[r2SCAN] monoclinic InGaO3 (C2/m): cell volume per atom = 12.3 Å^3/atom [expt.: InGaO3 (P63/mmc): volume 11.42 Å³/atom (diffraction)]
[r2SCAN] Ni6GaTe2 (Cmmm): cell volume per atom = 14.4 Å^3/atom
[r2SCAN] TlIn2AlS4 (C2/c): cell volume per atom = 27.1 Å^3/atom
[r2SCAN] SmPt4In (F-43m): cell volume per atom = 18.5 Å^3/atom
[r2SCAN] AlTi2VO6 (R3): cell volume per atom = 9.9 Å^3/atom
[r2SCAN] Ni2In2O7 (Fd-3m): cell volume per atom = 10.0 Å^3/atom
[r2SCAN] Lu5GaTe4 (I4/m): cell volume per atom = 27.0 Å^3/atom
[r2SCAN] Cu3VSe4 (Fmm2): cell volume per atom = 21.1 Å^3/atom
[r2SCAN] Ti4W8Au3 (I4mm): cell volume per atom = 16.2 Å^3/atom
[r2SCAN] NaCrTiO4 (Pmmn): cell volume per atom = 12.0 Å^3/atom
[HSE06+D3] CuI (Pnma): cell volume per atom = 25.0 Å^3/atom [expt.: CuI (F-43m): volume 27.74 Å³/atom (diffraction)]
[r2SCAN] RhPt4Cu2 (R-3m): cell volume per atom = 14.1 Å^3/atom